With sX-LDA, we obtain for ordered CsSrSb$_{0.5}$As$_{0.5}$ (space group P4mm) a theoretical lowest direct band-gap energy E$_{dir}$ of 1.348 eV. With DFT-HSE06, we obtain for Ni2ZnGe (space group Fm-3m) an average DOS within approximately ±0.2 eV of the Fermi level of 0.320 states/eV per atom and an average band velocity magnitude at E$_{F}$ of 9.551 10⁵ m/s. Calculations on V2PtC (space group R3m) with DFT-HSE06 yield a mean atomic volume of 11.5 Å³/atom. With DFT-PBEsol, we obtain for the Zr-Co-In compound Zr$_{6}$CoIn$_{2}$ (space group P$\bar{6}$2m) a min. optical phonon freq. at Γ (imag. as negative) of 66.43 cm-1. With HISS, we obtain for vanadium silicide (VSi$_{2}$) (space group Fddd) a theoretical energy band gap of 0.00 eV. In experiments on VSi2 (P6222), the band gap is 0 eV (a metal, no gap). With r2SCAN+rVV10, we obtain for calcium yttrium telluride (CaY$_{2}$Te$_{3}$) (space group P$\bar{3}$m1) a heat of formation of -1.69 eV per atom. With B3LYP+SOC, we obtain for barium yttrium lutetium oxide (Ba$_{4}$YLu$_{3}$O$_{10}$) (space group C2) a theoretical energy band gap of 4.30 eV. With DFT-PBEsol, we obtain for RbAgH$_{2}$I$_{4}$ (space group I222) a CBM effective mass of 0.30 m0. Calculations on the Pt-Zn-Al compound Pt$_{4}$Zn$_{3}$Al (space group I4/mmm) with DFT-r2SCAN yield a mean atomic volume of 14.2 Å³/atom. With DFT-PBEsol, we obtain for FePdCu2 (space group P4mm) a second-order elastic constant C$_{12}$ of 95.82 GPa, a second-order elastic constant C$_{13}$ of 158.8 GPa, a second-order elastic constant C$_{33}$ of 211.1 GPa, a second-order elastic constant C$_{44}$ of 109.6 GPa, a maximum site-projected spin moment of 2.782 Bohr magnetons and a Poisson's ratio (Hill) of 0.330. Calculations on WRuNi2 (space group P4/mmm) with DFT-PBEsol yield a resistivity ρ at 300 K of 19.5 μΩ-cm. With DFT-PBEsol, we obtain for Al$_{2}$NP (space group P3m1) a heat of formation of -0.71 eV per atom. With PET-OMat-S (machine-learned potential), we obtain for calcium palladium nickel phosphide (CaPdNiP$_{2}$) (space group I$\bar{4}$m2) a Voigt–Reuss–Hill shear modulus of 49.17 GPa, an E$_{VRH}$ of 128.7 GPa, a second-order elastic constant C$_{11}$ of 178.8 GPa, a second-order elastic constant C$_{12}$ of 60.93 GPa, a second-order elastic constant C$_{13}$ of 84.67 GPa and a second-order elastic constant C$_{33}$ of 201.2 GPa. With AM05, we obtain for Cs$_{2}$SbOF$_{5}$ (space group I4mm) (remark: doubtful) a directional harmonic mean hole mass ⟨1/m$_{h}$*⟩⁻¹ of 3.357 m0. With DFT-HSE06, we obtain for ordered Ba$_{0.5}$Ca$_{0.5}$N$_{2}$ (space group C2) (-3% biaxial (001) strain at constant perpendicular cell length) a theoretical energy band gap of 0.00 eV. Calculations on BaRhO6I (space group P312) (+6.75% shear strain between [11-20] and [0001]) with PBEsol+DMFT yield a long-time d-shell moment in the paramagnet (maximum over sites) of 0.000 Bohr magnetons and a largest instantaneous d-shell moment m$_{inst}$ of 1.048 Bohr magnetons. With DFT-HSE06, we obtain for zirconium lead oxide (ZrPbO$_{4}$) (space group I4$_{1}$md) a mean atomic volume of 13.3 Å³/atom. Calculations on the Cu-Al compound Cu$_{2}$Al$_{3}$ (space group P$\bar{3}$m1) with DFT-PBEsol yield a heat of formation of -0.17 eV per atom. Calculations on ordered KLiSe$_{0.5}$Te$_{0.5}$ (space group P4mm) ([110] axis strained uniaxially by +1.2%) with DFT-HSE06 yield a min. optical phonon freq. at Γ (imag. as negative) of 79.31 cm-1. Calculations on cesium rhenium chloride (CsReCl$_{6}$) (space group R$\bar{3}$) with DFT-PBEsol yield a min. optical phonon freq. at Γ (imag. as negative) of 42.59 cm-1. Calculations on SrAlAuS3 (space group Cmcm) with r2SCAN+SOC yield a mean atomic volume of 22.0 Å³/atom. With SOGGA, we obtain for beryllium zinc telluride (BeZn$_{4}$Te$_{5}$) (space group I$\bar{4}$m2) a heat of formation of -0.33 eV per atom. Calculations on cesium gold calcium telluride (CsAuCaTe$_{2}$) (space group Cmme) with DFT-PBEsol yield a mean electronic dielectric constant ε$_{∞}$ of 5.528 and a long-wavelength index of refraction (isotropic average) of 2.351. With DFT-HSE06, we obtain for the La-Mg compound LaMg (space group Imma) a theoretical energy band gap of 0.00 eV. Measurements on LaMg (Pm-3m) find a band gap of 0 eV (a metal, no gap). Calculations on the Co-Mo compound CoMo$_{3}$ (space group Immm) ([001] axis strained uniaxially by +0.5%) with HISS yield a magnetic moment of 0.58 μ_B/atom. Calculations on W$_{2}$Si$_{3}$C$_{5}$ (space group R3m) with PET-OMAD-S (machine-learned potential) yield a second-order elastic constant C$_{44}$ of 61.25 GPa, a Poisson's ratio (Hill) of 0.322, a polycrystalline P-wave velocity of 6.832 km/s, a v$_{t}$ (polycrystal) of 3.503 km/s and a θ$_{D}$^el of 521.4 K. With PET-MAD-S 1.6 (machine-learned potential), we obtain for ordered Ga$_{0.5}$Al$_{0.5}$As$_{0.75}$P$_{0.25}$ (space group Fmm2) an average κ$_{L}$ at 300 K of 30.91 W/m-K and an isotopically pure lattice thermal conductivity κ$_{pure}$ at 300 K, averaged over x, y and z of 31.51 W/m-K. Calculations on the Ni-In-Sn compound Ni$_{6}$In$_{5}$Sn (space group R32) (shear strain of +0.75% between the [0001] and [1$\bar{1}$00] directions) with DFT-r2SCAN (remark: without LO-TO splitting) yield a highest optical phonon frequency at Γ of 227 cm-1. Calculations on magnesium tantalum carbide (MgTa$_{2}$C) (space group R$\bar{3}$m) with LDA (VWN) yield an average DOS within approximately ±0.2 eV of the Fermi level of 0.475 states/eV per atom and an average band velocity magnitude at E$_{F}$ of 2.884 10⁵ m/s. With MS-B86bl, we obtain for the Co-Al compound CoAl$_{3}$ (space group P6$_{3}$/mmc) a mean atomic volume of 14.0 Å³/atom. With optB88-vdW, we obtain for rubidium potassium gold arsenide (RbKAuAs) (space group P2$_{1}$/m) ((010)-plane biaxial strain: -0.75%) a theoretical energy band gap of 0.99 eV. Calculations on AlB2-type ZrB2 (space group P6/mmm) (+0.5% biaxial strain in the (10-10) plane) with SCAN yield a mean atomic volume of 10.3 Å³/atom. In the lab, unstrained ZrB2 (P6/mmm) shows a volume of 10.18 Å³/atom (diffraction).